Computed values

Compound  Symmetry  Method  Calculated energy gap [eV]  measured
defect chalcopyrite Ga2ZnTe4  I-4  DFT-HSE06  1.90  band gap 1.35 eV (defect chalcopyrite, 298 K, structure assignment uncertain)
Zn24V15O64As  Cm  DFT-r2SCAN  3.06  -
SnHf3O8  I-42m  G0W0 with spin-orbit coupling  5.89  -
SnCaF6  R-3  DFT-HSE06  8.12  -
LiZnGaSe3  Cm  G0W0 with spin-orbit coupling  2.93  -
AlSbO4  Cmmm  r²SCAN+rVV10  2.68  -
GaBiS3  Ama2  r²SCAN+rVV10  1.97  -
ZnBiRbTe3  Cmcm  DFT-HSE06  0.92  -
ordered CdSe0.2S0.8  Cmc2_1  DFT-HSE06  2.07  -
SrAl2Sb2O7  R32  DFT-HSE06  4.38  -
beta-HfNBr  R-3m  DFT-HSE06  2.79  -
CsLaP2S6  P21/c  DFT-HSE06  3.96  -
dolomite-type SrSn(BO3)2  R-3  DFT-HSE06  5.79  -
Ag2MgSiO4  Pc  DFT-HSE06  2.42  -
antiperovskite Ca3GeN  -  DFT-r2SCAN  0.00  -
RuCa16Si7O32  Cm  r²SCAN0  3.66  -
Ga2Y4N  I4/mmm  DFT-PBEsol  0.00  -
Nb2Ca3O8  I4_1/a  DFT-HSE06  5.29  -
Li8TaNb7O24  R3  PBE0  5.91  -
CrBi4Si5O18  Pm  DFT-HSE06  3.82  -
SrAs2O4  C2/m  DD-r²SCANH with spin-orbit coupling  6.01  -
BeGeN2  I-42d  G0W0 with spin-orbit coupling  4.99  BeGeN2 (Pmc21): band gap 4.9 eV (powder, diffuse reflectance)
HgK2GeTe4  I-42m  DFT-HSE06  0.91  -
Hf3Sr4O10  I4/mmm  DFT-r2SCAN  4.27  -